[LDA] layered hexagonal Al₀.₆₇Sc₀.₃₃N alloyed with Ga (16.7% of the cation sublattice), flat layers imposed, epitaxially strained to the (0001) plane of the wurtzite phase at -3% biaxial strain, single Al₂₄Sc₁₆Ga₈N₄₈ SQS (remark: not checked against measurements): a-axis lattice constant = 3.152 angstrom, c-axis length = 4.661 angstrom
[r²SCAN+rVV10] wurtzite AlN with hafnium substituted on 18.8% of cation sites and a compensating cation-vacancy concentration of 6.25% of cation sites, zero pressure, one Al₃₆Hf₉N₄₈ SQS (remark: not checked against measurements): a-axis lattice constant = 3.218 angstrom, c-axis length = 4.944 angstrom
[r2SCAN] cubic LiPdIn₂ (Fm3̄m, no. 225): cell parameter a = 6.554 angstrom
[LDA] anatase TiO2 with 1 Be for Ti and 1 O vacancy in 16 formula units, lowest arrangement found, stress-free, space group P1, the ideal anatase cell's axes a ≤ b (remark: not checked against measurements): a-axis lattice constant = 3.734 angstrom, lattice constant b = 3.742 angstrom, cell length c = 9.506 angstrom, volume per formula unit = 33.20 Å³, maximum lattice angle deviation from 90° = 0.5 degrees
[r²SCAN+rVV10] (001)-oriented rock-salt MgO/BeO superlattice, 1:1 cation-layer sequence, relaxed to zero stress, P21, a_pc ≤ b_pc (remark: not checked against measurements; the rock-salt cell is probably only metastable): a-axis lattice constant = 4.211 angstrom, lattice constant b = 4.217 angstrom, cell length c = 4.076 angstrom, volume per formula unit = 18.08 Å³, maximum lattice angle deviation from 90° = 2.4 degrees
[LDA] (La, Al) co-substituted perovskite CaTiO₃ (6 La on Ca sites and 6 Al on Ti sites per 8 formula units), one quasi-random cell, stress-free, space group Amm2, pseudocubic axes a ≤ b ≤ c (remark: not checked against measurements): a-axis lattice constant = 3.749 angstrom, lattice constant b = 3.766 angstrom, cell length c = 3.766 angstrom, volume per formula unit = 53.19 Å³, average cation–anion–cation bond angle between linked octahedra = 165.9 degrees, maximum lattice angle deviation from 90° = 0.1 degrees
[LDA] Pca2₁ Hf₀.₅Zr₀.₅O₂ with 6.25% Ti on the cation sites, (001)-oriented film at -1% biaxial strain, single Hf₁₅Zr₁₅Ti₂O₆₄ special quasirandom structure (remark: not checked against measurements): a-axis lattice constant = 5.134 angstrom, b = 4.926 angstrom, c-axis length = 5.033 angstrom
[r²SCAN+rVV10] anatase TiO2 with 1 Hf for Ti in 8 formula units, stress-free, space group P-42m, the ideal anatase cell's axes a ≤ b (remark: not checked against measurements): a-axis lattice constant = 3.800 angstrom, lattice constant b = 3.800 angstrom, cell length c = 9.676 angstrom, volume per formula unit = 34.92 Å³
[PBEsol] anatase-phase TiO₂ with 2 La substituted for Ti and 2 H inserted interstitially in a cell of 8 formula units, lowest-energy configuration found, relaxed to zero stress, space group P1̄, parent anatase axes with a ≤ b (remark: not checked against measurements; the anatase cell is partly reconstructed): a-axis lattice constant = 3.729 angstrom, lattice constant b = 3.976 angstrom, cell length c = 10.870 angstrom, volume per formula unit = 39.49 Å³, maximum lattice angle deviation from 90° = 10.6 degrees
[PBEsol] layered hexagonal (held flat) ZnO with Mg on 50% of the cation sites, with the dopants confined to every second basal plane, stress-free, Zn24Mg24O48 cell (remark: not checked against measurements): a-axis lattice constant = 3.471 angstrom, c-axis length = 4.281 angstrom
[r²SCAN+rVV10] rutile cell of 8 TiO₂ formula units with substitution of 1 Zn for Ti and 2 F for O, lowest-energy configuration found, zero stress, space group C2/m, axes of the ideal rutile cell with a ≤ b (remark: not checked against measurements): a-axis lattice constant = 4.613 angstrom, lattice constant b = 4.613 angstrom, cell length c = 2.966 angstrom, volume per formula unit = 31.54 Å³, maximum lattice angle deviation from 90° = 1.5 degrees
[LDA] Hf₀.₂₅Zr₀.₇₅O₂, polar orthorhombic Pca21 structure, O sublattice 1.56% vacant with no charge compensation, zero pressure, one Zr₂₄Hf₈O₆₃ SQS (remark: not checked against measurements): a-axis lattice constant = 5.204 angstrom, b = 5.007 angstrom, c-axis length = 5.012 angstrom
[LDA] zinc blende Al0.67Sc0.33N with La on 8.33% of the cation sites, stress-free, one quasi-random Al28Sc16La4N48 cell (remark: not checked against measurements): a-axis lattice constant = 4.584 angstrom
[r2SCAN] orthorhombic ZrCuSi (Pnma, no. 62), short axis b, intermediate axis a, long axis c: cell parameter a = 6.508 angstrom, lattice constant b = 3.923 angstrom, unit cell dimension c = 7.250 angstrom
[PBEsol] wurtzite GaN with Ca on 16.7% of the cation sites and Ta on 8.33% of the cation sites, stress-free, one quasi-random Ga36Ca8Ta4N48 cell (remark: not checked against measurements): a-axis lattice constant = 3.304 angstrom, c-axis length = 5.283 angstrom
[LDA] Y-doped zinc-blende AlN (16.7% of cations replaced), zero pressure, one Al₄₀Y₈N₄₈ SQS (remark: not checked against measurements): a-axis lattice constant = 4.479 angstrom
[r²SCAN+rVV10] (112̄0)-plane 180° domain wall of wz-Al₀.₇₀₈Sc₀.₂₉₂N, armchair polarity-inversion boundary, single sample of random alloy occupancy over 240 sites: unit-cell parameter a in the single-domain state = 3.239 angstrom, single-domain lattice constant c = 5.006 angstrom
[PBEsol] wurtzite ZnO with 16.7% Li and 16.7% Y on the cation sublattice, zero pressure, one Zn₃₂Li₈Y₈O₄₈ SQS (remark: not checked against measurements): a-axis lattice constant = 3.333 angstrom, c-axis length = 5.080 angstrom
[r²SCAN+rVV10] Y-doped rocksalt Al₀.₈₃Sc₀.₁₇N with 12.5% of the cation sites substituted, zero pressure, one Al₃₄Sc₈Y₆N₄₈ SQS (remark: not checked against measurements): a-axis lattice constant = 4.270 angstrom
[PBEsol] layered hexagonal GaN alloyed with Er (41.7% of the cation sublattice), flat layers imposed, zero pressure, one Ga₂₈Er₂₀N₄₈ SQS (remark: not checked against measurements): a-axis lattice constant = 3.606 angstrom, c-axis length = 4.728 angstrom
[RPBE] LaAu2 (P6/mmm) (remark: the lattice has imaginary phonons at 295 K in one or more functionals): cell parameter a = 4.835 angstrom, unit cell dimension c = 3.777 angstrom
[r²SCAN+rVV10] wurtzite AlN with Li on 12.5% of the cation sites and Si on 25% of the cation sites, stress-free, one quasi-random Al30Si12Li6N48 cell (remark: not checked against measurements): a-axis lattice constant = 3.072 angstrom, c-axis length = 4.925 angstrom
[PBEsol] layered hexagonal AlN alloyed with La (8.33% of the cation sublattice), flat layers imposed, epitaxially strained to the (0001) plane of the wurtzite phase at +1% biaxial strain, single Al₄₄La₄N₄₈ SQS (remark: not checked against measurements): a-axis lattice constant = 3.218 angstrom, c-axis length = 4.597 angstrom
[r²SCAN+rVV10] (112̄0)-plane 180° domain wall of wz-Al₀.₇₉₂B₀.₂₀₈N, armchair polarity-inversion boundary, single sample of random alloy occupancy over 240 sites: unit-cell parameter a in the single-domain state = 2.999 angstrom, single-domain lattice constant c = 4.812 angstrom
[HSE06] wurtzite GaN with Mg on 4.17% of the cation sites and Ge on 4.17% of the cation sites, stress-free, one quasi-random Ga44Mg2Ge2N48 cell (remark: not checked against measurements): a-axis lattice constant = 3.189 angstrom, c-axis length = 5.180 angstrom
[PBEsol] polar orthorhombic ZrO₂ (Pca2₁) with N on 3.12% of anion sites, charge-compensated by vacancies on 1.56% of O sites, (111) film under 0% biaxial epitaxial strain, Zr₃₂O₆₁N₂ cell (remark: not checked against measurements): a-axis lattice constant = 5.251 angstrom, b = 5.062 angstrom, c-axis length = 5.084 angstrom
[PBEsol] wurtzite AlN with 25% Ca and 25% Hf on the cation sublattice, zero pressure, one Al₂₄Ca₁₂Hf₁₂N₄₈ SQS (remark: not checked against measurements): a-axis lattice constant = 3.419 angstrom, c-axis length = 5.127 angstrom
[r2SCAN] trigonal Mg₃Au (P3̄c1, no. 165): cell parameter a = 8.059 angstrom, unit cell dimension c = 8.486 angstrom [experiment: a = 8.072, c = 8.488 Å (diffraction)]
[RPBE] cubic LiAg₂Al (Fm3̄m, no. 225): cell parameter a = 6.4207 angstrom [experiment: a = 6.316 Å (diffraction)]
[r2SCAN] Rh3P2 (P-4m2) (remark: the lattice has imaginary phonons at 295 K in one or more functionals): cell parameter a = 3.345 angstrom, unit cell dimension c = 6.204 angstrom
[r2SCAN] Pca2₁ HfO₂ with 6.25% Ce on the cation sites, (001)-oriented film at -3% biaxial strain, single Hf₃₀Ce₂O₆₄ special quasirandom structure (remark: not checked against measurements): a-axis lattice constant = 5.110 angstrom, b = 4.906 angstrom, c-axis length = 5.194 angstrom
[LDA] NdGaO₃ crystallized in a perovskite lattice, orthorhombic Pnma, fully relaxed, pseudocubic setting with a ≤ b ≤ c (remark: this method missed its lab check): a-axis lattice constant = 3.818 angstrom, lattice constant b = 3.833 angstrom, cell length c = 3.833 angstrom, volume per formula unit = 56.08 Å³